DFT results

At the r2SCAN level, Ag3PS4 in Pmn21 (-2.4% uniaxial strain along [010]) shows a unit cell dimension a of 7.683 angstrom, a b-axis lattice constant of 6.768 angstrom, a c of 6.584 angstrom, a mass density of 4.684 g/cc, a mean NN distance of 2.227 angstrom and a shortest S–X distance (X in the first shell) of 2.041 angstrom. Experimentally, Ag3PS4 (Pmn21) has a = 7.638, b = 6.853, c = 6.498 Å (single crystal, 296 K, single-crystal XRD, on the paper's own axes). At the r2SCAN level, orthorhombic Bi2Se3 (-0.75% uniaxial strain along [010]) shows a unit cell dimension a of 12.39 angstrom, a b-axis lattice constant of 4.105 angstrom, a c of 11.65 angstrom, a mass density of 7.336 g/cc, a mean NN distance of 2.768 angstrom and a shortest Se–X distance (X in the first shell) of 2.715 angstrom. Experiment gives Bi2Se3 (Pnma) a = 11.83, b = 4.09, c = 11.62 Å (diffraction, on the paper's own axes). Experiment gives unstrained Bi2Se3 (hexagonal, R-3m) a density of 7.5 g/cm³ (298 K). According to PBE, Nb4Mn4As7 in Fmm2 has a unit cell dimension a of 5.176 angstrom, a b-axis lattice constant of 18.76 angstrom and a c of 18.62 angstrom. According to r2SCAN+rVV10, AsSb2Te4 in R-3m has a unit cell dimension a of 4.347 angstrom, a c of 38.88 angstrom, a mass density of 6.490 g/cc and a mean NN distance of 2.987 angstrom. At the HSE06+D3 level, C28H16N2 in C2/c (at 3 GPa) shows a unit cell dimension a of 10.29 angstrom, a b-axis lattice constant of 23.54 angstrom, a c of 6.787 angstrom, a mass density of 1.561 g/cc, a mean NN distance of 1.158 angstrom and a shortest C–X distance (X in the first shell) of 1.076 angstrom. As measured, C28H16N2 (C2/c) has a = 11.053, b = 23.965, c = 7.263 Å (190 K, on the paper's own axes). According to PBEsol, NaHgSe in C2/m has a unit cell dimension a of 7.323 angstrom, a b-axis lattice constant of 5.364 angstrom, a c of 8.408 angstrom, a mass density of 6.098 g/cc, a mean NN distance of 2.630 angstrom and a β angle of the conventional unit cell of 93.64 °. At the PBEsol level, Co5Ir in P4/mmm (-1% biaxial strain in the (001) plane) shows a unit cell dimension a of 2.524 angstrom, a c of 10.37 angstrom, a mass density of 12.25 g/cc, a mean NN distance of 2.454 angstrom, a shortest Ir–X distance (X in the first shell) of 2.524 angstrom and a distance from iridium to the furthest atom in its first coordination sphere of 2.574 angstrom. At the HSE06+D3 level, C26H34N4 in P-1 (at 2 GPa) shows a unit cell dimension a of 4.962 angstrom, a b-axis lattice constant of 7.902 angstrom, a c of 11.96 angstrom, a mass density of 1.454 g/cc, a mean NN distance of 1.141 angstrom and a shortest H–X distance (X in the first shell) of 1.077 angstrom.